First-principles data

1. Mg2Hg2Zn3S7 in Cm: DFT-r2SCAN calculated bandgap energy 1.80 eV
2. ordered CdMnS0.5Se1.5 in P1, uniaxial strain ∥ [001]: +1.2%: PBEsol+DMFT calculated bandgap energy 1.70 eV
3. Si3NbHf2N6 in P3m1: DFT-HSE06 calculated bandgap energy 0.00 eV
4. 4H-zinc monosulfide, -3% uniaxial deformation along [1-100], cell otherwise fixed: B3PW91 calculated bandgap energy 3.61 eV [experiment: unstrained ZnS (4H, P63mc): band gap 3.85 eV]
5. Al2Ga3N3As2 in C2, (001) in-plane biaxial strain of +1.5%: DFT-HSE06 calculated bandgap energy 1.96 eV
6. cinnabar (mercury(II) sulfide) in P3221, (11-20) in-plane biaxial strain of +1.5%: r²SCANh calculated bandgap energy 2.56 eV [experiment: unstrained HgS (α (cinnabar, hexagonal), P3121): band gap 2.0 eV]
7. Pt7Al in Fm-3m, in the unit cell of Hg7Al: HISS calculated bandgap energy 0.00 eV
8. MgAl2Se4 in Aem2: r²SCAN0 calculated bandgap energy 4.20 eV
9. ordered Hg0.25Cd0.75S0.75Te0.25 in P3m1: DFT-PBEsol calculated bandgap energy 0.00 eV
10. NiLi2Mn2O6 in R3: B1WC calculated bandgap energy 2.91 eV
11. In2ScAlO6 in C2/m: evGW@r²SCAN calculated bandgap energy 3.70 eV
12. H4SnNCl3 in R3, in the unit cell of H4SnNBr3: DFT-PBEsol calculated bandgap energy 2.52 eV
13. Ca3ZnO in Pm-3m, (110) in-plane biaxial strain of -1%: AM05 calculated bandgap energy 0.00 eV
14. TiNbRu2Co2 in Imm2, +0.75% biaxial strain in the (010) plane: DFT-HSE06 calculated bandgap energy 0.00 eV
15. C3H3BrN2O3 in P21/m, (001) in-plane biaxial strain of -0.5%: HISS calculated bandgap energy 4.67 eV
16. MgCd2Zn3S6 in P3m1, P3m1-ordered, unlike-pair fraction 7%: DFT-HSE06 calculated bandgap energy 2.57 eV
17. Mg3CrO6 in R3: DFT-HSE06 calculated bandgap energy 1.94 eV
18. AgLiCdSiS4 in I-4: r²SCAN0 calculated bandgap energy 3.86 eV
19. C28H30O2S2 in P-1: DD-PBE0 calculated bandgap energy 2.48 eV
20. CsPbGeO3F in P-6m2: DFT-PBEsol calculated bandgap energy 3.05 eV
21. barium zirconium oxide (BaZrO3) in P21/m: DFT-HSE06 calculated bandgap energy 5.04 eV [experiment: BaZrO3 (cubic perovskite, Pm-3m): band gap 5.3 eV]
22. ordered Hg0.75Cd0.25S0.5Se0.5 in Cmm2: B1WC (remark: doubtful: the run may have ended in a false, metastable or unconverged electronic or spin state) calculated bandgap energy 0.25 eV
23. CuAu-ordered copper indium disulfide in P-4m2, (001) in-plane biaxial strain of -0.8%: evGW0@r²SCAN calculated bandgap energy 0.58 eV [experiment: unstrained CuInS2 (I-42d): band gap 1.5 eV (optical absorption and thermoreflectance)]
24. ordered Ge0.5Si0.5O2 in Fdd2: r²SCAN0 calculated bandgap energy 7.58 eV